DFT results

Crystal  Symmetry  Case  Method  Remark  Average volume per atom [Å3/atom]  lab value
PbTe (lead telluride)  P63/mmc, No. 194  -  GFN1-xTB (tight binding)  -  30.1  PbTe (Fm-3m): volume = 33.60 Å³/atom (diffraction)
Sr2HfNbO6  P4/mmm, No. 123  -  PBEsol  -  13.4  -
HgPbSeTe  R3m, No. 160  -  PBE+D3(BJ)  -  38.0  -
ordered Cd0.75Zn0.25Se  P21, No. 4  [001] axis strained uniaxially by +1%  PBE  -  27.9  -
HgBa2Ca2Cu3O8  P4/mmm  +1% biaxial strain in the (001) plane  PET-OMAD-S (machine-learned potential)  -  14.8  -
FeSbO4  F222  +2.4% biaxial strain in the (100) plane  CHGNet 0.3.0 (machine-learned potential)  -  13.5  -
ordered Zr0.5Hf0.5WSi2  Pm, No. 6  -  SevenNet-l3i5 (machine-learned potential)  doubtful: it relaxed to a cell whose proportions differ from the given one's by over 8%  15.6  -
WMoN2  P-3m1  +3% biaxial strain in the (11-20) plane  PET-OMAD-S (machine-learned potential)  -  10.3  -
ZrSiO4  P4/mmm  -  MACE-MPA-0 (machine-learned potential)  -  9.7  ZrSiO4 (I41/amd): volume = 10.94 Å³/atom (diffraction)
Ag2I3  R-3c  -  GFN1-xTB (tight binding)  -  32.3  -
ordered Si0.375Ge0.625  P-43m, No. 215  biaxially strained by +0.5% in the (001) plane  PBE  -  22.7  -
ordered Mg0.5Zn0.5O  R-3m, No. 166  -  PBE  -  9.9  -
SnGe2Te3  P4/mmm, No. 123  -  PBEsol  -  27.7  -
In  Im-3m  -  PBE  -  27.7  In (I4/mmm): volume = 26.02 Å³/atom (diffraction)
BaPdS2  Imma, No. 74  -  r2SCAN  -  22.5  -
Bi3TeSe2  P-3m1  -1.5% biaxial strain in the (0001) plane  GFN1-xTB (tight binding)  -  27.9  -